Calculated properties

NbHfO4 (space group P-4m2, No. 115) by MACE-MPA-0 (machine-learned potential) => stiffness matrix element C11 354.8 GPa, stiffness matrix element C12 249.4 GPa, stiffness matrix element C13 90.13 GPa, stiffness matrix element C33 287.3 GPa, stiffness matrix element C44 -53.24 GPa
Nb (space group Im-3m) by MACE-MPA-0 (machine-learned potential) => stiffness matrix element C11 233.2 GPa, stiffness matrix element C12 120.1 GPa, stiffness matrix element C44 -16.70 GPa [measured: C11 245 GPa (bcc), C12 134 GPa (single crystal, 300 K), C44 28.7 GPa (single crystal, 300 K)]
ordered Li0.5Na0.5O (space group P4/mmm, No. 123) by DFT-PBEsol (remark: doubtful: the cell is unstable against strain in DFT) => stiffness matrix element C11 63.47 GPa, stiffness matrix element C12 90.89 GPa, stiffness matrix element C13 22.48 GPa, stiffness matrix element C33 132.9 GPa, stiffness matrix element C44 -17.70 GPa
NiScP (space group F-43m, No. 216) by CHGNet 0.3.0 (machine-learned potential) => stiffness matrix element C11 190.2 GPa, stiffness matrix element C12 141.2 GPa, stiffness matrix element C44 -12.09 GPa
ZnInH3 (space group Pm-3m, No. 221) by DFT-PBE (remark: doubtful: the cell is unstable against strain in DFT) => stiffness matrix element C11 26.59 GPa, stiffness matrix element C12 67.92 GPa, stiffness matrix element C44 32.31 GPa
Ru2PdSi3 (space group P4mm, No. 99) by SevenNet-l3i5 (machine-learned potential) => stiffness matrix element C11 174.7 GPa, stiffness matrix element C12 198.7 GPa, stiffness matrix element C13 37.27 GPa, stiffness matrix element C33 185.0 GPa, stiffness matrix element C44 68.00 GPa
ZrBrCl (space group P4/nmm, No. 129) by SevenNet-l3i5 (machine-learned potential) => stiffness matrix element C11 42.35 GPa, stiffness matrix element C12 103.8 GPa, stiffness matrix element C13 31.31 GPa, stiffness matrix element C33 145.5 GPa, stiffness matrix element C44 -4.58 GPa
cubic titanium dihydride by DFT (LDA) (remark: doubtful: the cell is unstable against strain in DFT) => stiffness matrix element C11 141.4 GPa, stiffness matrix element C12 170.4 GPa, stiffness matrix element C44 -4.73 GPa
BiCu2Ag (space group F-43m, No. 216) by PET-OMat-S (machine-learned potential) (remark: doubtful: the cell is unstable against strain in DFT) => stiffness matrix element C11 60.40 GPa, stiffness matrix element C12 89.07 GPa, stiffness matrix element C44 -55.16 GPa
SnCr3P (space group P-421m, No. 113) by MACE-MPA-0 (machine-learned potential) => stiffness matrix element C11 101.9 GPa, stiffness matrix element C12 59.51 GPa, stiffness matrix element C13 52.94 GPa, stiffness matrix element C33 209.4 GPa, stiffness matrix element C44 -52.54 GPa
SrSnO2 (space group P4mm) by r2SCAN+rVV10 (remark: doubtful: the cell is unstable against strain in DFT) => stiffness matrix element C11 95.62 GPa, stiffness matrix element C12 108.0 GPa, stiffness matrix element C13 44.75 GPa, stiffness matrix element C33 27.39 GPa, stiffness matrix element C44 33.97 GPa
Zr3TiSe8 (space group P-43m) by MACE-MPA-0 (machine-learned potential) => stiffness matrix element C11 122.2 GPa, stiffness matrix element C12 56.32 GPa, stiffness matrix element C44 -49.69 GPa
GaAgC (space group F-43m, No. 216) by PET-OMAD-S (machine-learned potential) => stiffness matrix element C11 179.5 GPa, stiffness matrix element C12 101.2 GPa, stiffness matrix element C44 -615.5 GPa
Ga2MgN2F2 (space group F-43m, No. 216) by SevenNet-0 (machine-learned potential) => stiffness matrix element C11 88.26 GPa, stiffness matrix element C12 98.53 GPa, stiffness matrix element C44 42.52 GPa
Na2TiMoO6 (space group R3) by PET-OMAD-S (machine-learned potential) => stiffness matrix element C11 199.4 GPa, stiffness matrix element C12 81.23 GPa, stiffness matrix element C13 55.87 GPa, stiffness matrix element C33 184.5 GPa, stiffness matrix element C44 17.74 GPa
BiAlPAs (space group P3m1) by MACE-MPA-0 (machine-learned potential) => stiffness matrix element C11 87.67 GPa, stiffness matrix element C12 43.15 GPa, stiffness matrix element C13 35.64 GPa, stiffness matrix element C33 60.73 GPa, stiffness matrix element C44 -14.73 GPa
MnCoPb (space group F-43m) by MACE-MPA-0 (machine-learned potential) => stiffness matrix element C11 52.70 GPa, stiffness matrix element C12 76.54 GPa, stiffness matrix element C44 -5.61 GPa
NbTiSi2 (space group R-3m, No. 166) by SevenNet-l3i5 (machine-learned potential) (remark: doubtful: it relaxed to a cell whose proportions differ from the given one's by over 8%) => stiffness matrix element C11 224.3 GPa, stiffness matrix element C12 95.12 GPa, stiffness matrix element C13 125.5 GPa, stiffness matrix element C33 111.3 GPa, stiffness matrix element C44 108.1 GPa
CoMgO3 (space group Pm-3m, No. 221) by PET-OMat-S (machine-learned potential) => stiffness matrix element C11 88.36 GPa, stiffness matrix element C12 132.3 GPa, stiffness matrix element C44 54.38 GPa
LuScS3 (space group R-3c, No. 167) by MACE-MPA-0 (machine-learned potential) => stiffness matrix element C11 -325.3 GPa, stiffness matrix element C12 524.6 GPa, stiffness matrix element C13 39.37 GPa, stiffness matrix element C33 62.51 GPa, stiffness matrix element C44 -9.26 GPa
Al2NP (space group P-6m2, No. 187) by MACE-MPA-0+D3(BJ) (machine-learned potential) (remark: doubtful: the cell is unstable against strain in DFT) => stiffness matrix element C11 203.2 GPa, stiffness matrix element C12 241.2 GPa, stiffness matrix element C13 15.66 GPa, stiffness matrix element C33 117.3 GPa, stiffness matrix element C44 21.40 GPa
nickel monoxide (space group P42/mmc, No. 131), at the lattice parameters of PdO by PET-OMat-S (machine-learned potential) => stiffness matrix element C11 142.1 GPa, stiffness matrix element C12 -14.01 GPa, stiffness matrix element C13 -6.05 GPa, stiffness matrix element C33 203.0 GPa, stiffness matrix element C44 16.60 GPa
In2PCl (space group R-3m, No. 166) by PET-OMat-S (machine-learned potential) => stiffness matrix element C11 45.70 GPa, stiffness matrix element C12 26.22 GPa, stiffness matrix element C13 24.27 GPa, stiffness matrix element C33 48.78 GPa, stiffness matrix element C44 -1.96 GPa
VBiC2 (space group R3m, No. 160) by MACE-MPA-0+D3(BJ) (machine-learned potential) => stiffness matrix element C11 151.4 GPa, stiffness matrix element C12 89.36 GPa, stiffness matrix element C13 74.83 GPa, stiffness matrix element C33 143.1 GPa, stiffness matrix element C44 -16.55 GPa